| Compound | Symmetry | Case | Theory | Remark | Result | experiment |
|---|---|---|---|---|---|---|
| SrSnS2 | Cm | on the lattice of SrSnSe2 | mBJ | - | calculated smallest direct gap 1.423 eV | - |
| tetragonal ordered CaS0.5Se0.5 | P4/mmm | - | hybrid DFT (HSE06) | - | calculated smallest direct gap 3.213 eV | - |
| tetragonal WZn2MgAs4 | I-42m | - | PET-OMat-S (machine-learned potential) | - | volume 24.7 Å³/atom | - |
| MnPt5 | Cmmm | - | MS-B86bl | doubtful: it includes the strain energy of another functional's geometry | formation energy -0.32 eV/atom | - |
| hexagonal BeO | P6_3/m | - | DFT (LDA) | - | calculated band gap 6.51 eV | BeO (P63mc): band gap 10.6 eV |
| rhombohedral BiFrCl6 | R-3 | - | DFT (r2SCAN) | - | lowest optical phonon at the zone centre (negative if imaginary) 34.98 cm⁻¹; mean electronic relative permittivity 3.409; long-wavelength refractive index (mean over directions) 1.846 | - |
| cubic GaLiRb2F6 | Fm-3m | - | rev-vdW-DF2 | - | volume 14.0 Å³/atom | GaLiRb2F6 (R-3m): volume 14.17 Å³/atom (diffraction) |
| hexagonal CuAuK2Te2 | P-6m2 | - | DFT-PBEsol | - | formation energy -0.57 eV/atom | - |
| hexagonal SnInSc4C2 | P-6m2 | - | DFT-PBEsol | - | calculated band gap 0.00 eV | - |
| Pb2ZnSeS2 | C2/c | - | DFT (r2SCAN) | - | volume 24.5 Å³/atom | - |
| orthorhombic GaIr2Hf | Fmmm | - | DFT (r2SCAN) | - | density of states within about 0.4 eV of the Fermi level 0.211 states/eV per atom | - |
| monoclinic Sn3Zn3Sb5P | Cm | - | hybrid DFT (HSE06) | doubtful: it includes the strain energy of another functional's geometry | formation energy -0.11 eV/atom | - |